Computed values

Compound & Symmetry & System & Method & Average volume per atom [A^3/atom] & measured \\
\hline
monoclinic SiO$_{2}$ & C2/c & - & DFT-LDA & 12.8 & volume = 17.22 Å³/atom (diffraction) \\
tetragonal BaPbZr$_{2}$O$_{6}$ & P4/mmm & - & GGA-PBEsol & 14.4 & - \\
Cu2Sb-type Mn$_{2}$Sb & - & biaxial ε$_{∥}$ = -0.8%, (001) plane & GGA-PBE & 16.4 & unstrained Mn2Sb (P4/nmm): volume = 18.17 Å³/atom (diffraction) \\
NbWTi2O8 & Cm & (001) biaxial strain, ε = -0.5% & CHGNet 0.3.0 (machine-learned potential) & 13.4 & - \\
rhombohedral LaBiAl$_{2}$O$_{6}$ & R32 & - & MACE-MPA-0+D3(BJ) (machine-learned potential) & 11.0 & - \\
monoclinic LuScSi$_{2}$O$_{7}$ & C2 & biaxial ε$_{∥}$ = -0.8%, (010) plane & GGA-PBE & 12.2 & - \\
orthorhombic Cd$_{2}$HgS$_{2}$Se & Imm2 & - & Stillinger-Weber (force field) & 25.9 & - \\
HfTi4V2N7 & R3m & - & GGA-PBEsol & 9.4 & - \\
beta-HgS & F-43m & - & MACE-MPA-0 (machine-learned potential) & 27.1 & volume = 25.05 Å³/atom (diffraction) \\
tetragonal SrCaTi$_{2}$O$_{6}$ & I$\bar{4}$2m & biaxial ε$_{∥}$ = -4.5%, (001) plane & optB88-vdW & 11.1 & - \\
Al5InN6 & P4/mmm & - & r²SCAN & 9.1 & - \\
hexagonal IrCo$_{2}$Ni & P$\bar{6}$m2 & - & PET-OMat-S (machine-learned potential) & 12.1 & - \\